{"compound": "yttrium lutetium gold oxide (YLuAu4O8)", "space_group": "I-4, #82", "method": "SevenNet-l3i5 (machine-learned potential)", "remark": "without LO-TO splitting", "highest optical phonon frequency at Γ [1/cm]": 533}
{"compound": "Ge4RuP4", "space_group": "P1, #1", "system": "under uniaxial strain of -1.5% in the [100] direction", "method": "hybrid DFT (HSE06)", "volume [A^3/atom]": 17.8}
{"compound": "scandium ruthenium phosphide (ScRu2P2)", "space_group": "I4/mmm, #139", "method": "LDA (VWN)", "near-Fermi-level density of states (DOS, window half-width ≈ 0.2 eV) [states/eV per atom]": 0.410}
{"compound": "C7H6N4S", "space_group": "P-1, #2", "system": "at p = 1 GPa", "method": "DD-RSH-CAM", "calculated direct band gap [eV]": 4.164}
{"compound": "lithium magnesium cadmium arsenide (Li2MgCdAs2)", "space_group": "P-4m2, #115", "method": "DFT (PBEsol)", "directionally averaged hole effective mass (harmonic mean) [m_e]": 0.164, "modulus of rigidity (Hill average) [GPa]": 34.78, "VRH-averaged elastic modulus E [GPa]": 84.95, "second-order elastic constant C11 [GPa]": 99.71, "second-order elastic constant C12 [GPa]": 24.04}
{"compound": "Cd2Mg5S7", "space_group": "R3m", "method": "PET-OMat-S (machine-learned potential)", "E_form [eV atom⁻¹]": -1.20}
{"compound": "C16H4F6P2O2", "space_group": "P-1, #2", "method": "HSE06+D3(BJ)", "calculated bandgap energy [eV]": 2.15}
{"compound": "Mo3Se4Te2", "space_group": "P3m1, #156", "system": "at p = 3 GPa", "method": "r2SCAN+D3(BJ)", "volume [A^3/atom]": 21.4}
{"compound": "NaNiTl2F6", "space_group": "I4/mmm", "system": "on the lattice of NaPdTl2F6", "method": "DFT (PBEsol)", "maximum spin magnetic moment on a single atom [μB]": 0.783}
{"compound": "FeCu3Ni3", "space_group": "I4mm", "method": "PET-OMat-S (machine-learned potential)", "modulus of rigidity (Hill average) [GPa]": 67.77, "VRH-averaged elastic modulus E [GPa]": 178.9, "second-order elastic constant C11 [GPa]": 288.7, "second-order elastic constant C12 [GPa]": 67.72, "second-order elastic constant C13 [GPa]": 139.2, "second-order elastic constant C33 [GPa]": 219.4}
{"compound": "Zr4LiC2Bi", "space_group": "P-6m2, #187", "method": "DFT (LDA)", "E_form [eV atom⁻¹]": -0.58}
{"compound": "LiNi5 intermetallic", "space_group": "R32, #155", "system": "magnetic ordering: ferromagnetic", "method": "RPA@PBEsol", "remark": "doubtful: it includes the strain energy of another functional's geometry", "E_form [eV atom⁻¹]": 0.02}
{"compound": "Mn4Ni3Al", "space_group": "Immm", "method": "DFT (PBEsol)", "remark": "doubtful", "near-Fermi-level density of states (DOS, window half-width ≈ 0.2 eV) [states/eV per atom]": 0.847, "spin polarisation near the Fermi level [%]": -2.36, "maximum spin magnetic moment on a single atom [μB]": 2.177}
{"compound": "zirconium nickel silicide (ZrNi2Si)", "space_group": "P63/mmc, #194", "method": "DFT (r2SCAN)", "mass per unit volume [g/cm³]": 7.158, "mean NN distance [Å]": 2.445, "lattice parameter a [Å]": 3.948, "unit-cell edge length c [Å]": 8.135, "mean distance d_avg of the 6 nearest atoms from the Si site [Å]": 2.371}
{"compound": "UAs", "space_group": "Pm-3m", "expt.": "UAs (Fm-3m): volume 23.96 Å³/atom (diffraction)", "method": "DFT (r2SCAN)", "volume [A^3/atom]": 22.1}
{"compound": "TlIH6", "space_group": "R-3m, #166", "method": "WC", "volume [A^3/atom]": 11.4}
{"compound": "Zn4Be3S6Se", "space_group": "R3m", "method": "DFT (PBEsol)", "directionally averaged hole effective mass (harmonic mean) [m_e]": 0.512}
{"compound": "Ge3AsO4F3", "space_group": "R3, #146", "system": "at p = 4 GPa", "method": "DFT (PBEsol)", "volume [A^3/atom]": 14.0}
{"compound": "Cu2Ga2STe3", "space_group": "Pc, #7", "system": "P1 ordering, 42% unlike pairs", "method": "DFT (PBEsol)", "E_form [eV atom⁻¹]": -0.31}
{"compound": "Ag2MgSiS2Se2", "space_group": "C2, #5", "method": "SCAN0", "calculated direct band gap [eV]": 3.160}
{"compound": "GaBN2", "space_group": "P-6m2, #187", "method": "hybrid DFT (HSE06)", "calculated bandgap energy [eV]": 2.52}
{"compound": "tantalum vanadium platinum selenide (TaVPt2Se8)", "space_group": "P-1, #2", "method": "optB86b-vdW", "net magnetic moment μ [μ_B/atom]": 0.15}
{"compound": "iron telluride (Fe2Te3)", "space_group": "R-3, #148", "method": "AM05", "net magnetic moment μ [μ_B/atom]": 0.45}
{"compound": "niobium sulfide (NbS2)", "space_group": "P-6m2, #187", "method": "rev-vdW-DF2", "near-Fermi-level density of states (DOS, window half-width ≈ 0.4 eV) [states/eV per atom]": 0.711}
{"compound": "lanthanum silver oxide (LaAg3O4)", "space_group": "Pm-3n, #223", "method": "SevenNet-0 (machine-learned potential)", "E_form [eV atom⁻¹]": -1.13}
{"compound": "VSi2C3", "space_group": "Cmc21, #36", "method": "PET-OMat-S (machine-learned potential)", "remark": "without LO-TO splitting", "highest optical phonon frequency at Γ [1/cm]": 841}
{"compound": "Nb2Fe3Ni intermetallic", "space_group": "R-3m, #166", "system": "parallel spins", "method": "WC", "net magnetic moment μ [μ_B/atom]": 0.46}
{"compound": "AuPbSeF", "space_group": "P4/nmm", "method": "DFT (LDA)", "calculated bandgap energy [eV]": 0.39}
{"compound": "vanadium indium carbide (V2InC)", "space_group": "P63/mmc, #194", "method": "MS-PBEl", "E_form [eV atom⁻¹]": -0.39}
{"compound": "La4Al2O", "space_group": "I4/mmm", "system": "+2.4% shear strain between [110] and [001]", "method": "DFT (r2SCAN)", "calculated bandgap energy [eV]": 0.00}
{"compound": "Si2C3", "space_group": "C2/m, #12", "system": "+2% strain along the [100] axis, no transverse cell relaxation", "method": "hybrid DFT (HSE06)", "calculated direct band gap [eV]": 2.636}
{"compound": "ScBiRu2O6", "space_group": "C2/m", "method": "DFT (PBEsol)", "volume [A^3/atom]": 11.5}